Calculated properties

SrCaMg2Ag4 [Pmm2, #25], +2.4% biaxial strain in the (010) plane; HSE06 hybrid DFT; density of states N(E) averaged over approximately EF ± 0.2 eV 0.406 states/eV per atom
YIn2Ga2N5 [Immm, #71], on the lattice of ScIn2Ga2N5; r2SCAN meta-GGA; computed band gap 1.49 eV
RuCu2Al3 [P-3m1, #164]; RPA@r²SCAN; ΔHf -0.39 eV atom⁻¹
HfFe2O [Cmmm, #65], spins up-up-down; AM05; magnetic moment 0.42 μ_B/atom
TaTi2W3Al2 [C2]; PET-OMAD-S (machine-learned potential); cell volume per atom 15.6 Å³ per atom
HgZn3S3Te [P3m1, #156]; TASK; me* 0.20 m₀
Sr3Zn4Si2 [C2/m, #12], +1.5% biaxial strain in the (001) plane; r2SCAN meta-GGA; cell volume per atom 24.7 Å³ per atom
C12H4Br4O2 [P21/c, #14], at 2 GPa; r²SCAN+D3(BJ); softest optical mode frequency at q = 0 (negative if unstable) 42.32 cm-1
CI4 [I-42m, #121]; N12-SX; computed Eg (direct) 1.947 eV
LiTaTe2 [P63/mmc]; mTASK; harmonic average of the effective mass of holes over crystal directions 0.763 m₀
α-Ga2O3 [R-3c, #167]; HSE06 hybrid DFT; computed Eg (direct) 4.800 eV; median energy of optical excitations 11.91 eV [measured: smallest direct gap = 5.32 eV (corundum)]
BaHSI [P63mc, #186]; r2SCAN meta-GGA (remark: doubtful); harmonic average of the effective mass of holes over crystal directions 2.724 m₀
ZrRuCoGe [P42/mmc]; r2SCAN meta-GGA; crystallographic density Dx 9.163 g cm⁻³; ⟨dNN⟩ 2.671 angstrom
MgCd3SeTe3 [P3m1], -3.6% biaxial strain in the (0001) plane; GGA-PBEsol; computed Eg (direct) 0.410 eV
YTaN2O [Pmc21], at 10 GPa; r2SCAN meta-GGA; cell volume per atom 12.0 Å³ per atom
Pb2SeTe [P3m1, #156]; optB88-vdW; computed band gap 1.06 eV [measured: PbSe0.5Te0.5 (alloy, Fm-3m): band gap = 0.3 eV (300 K, optical gap)]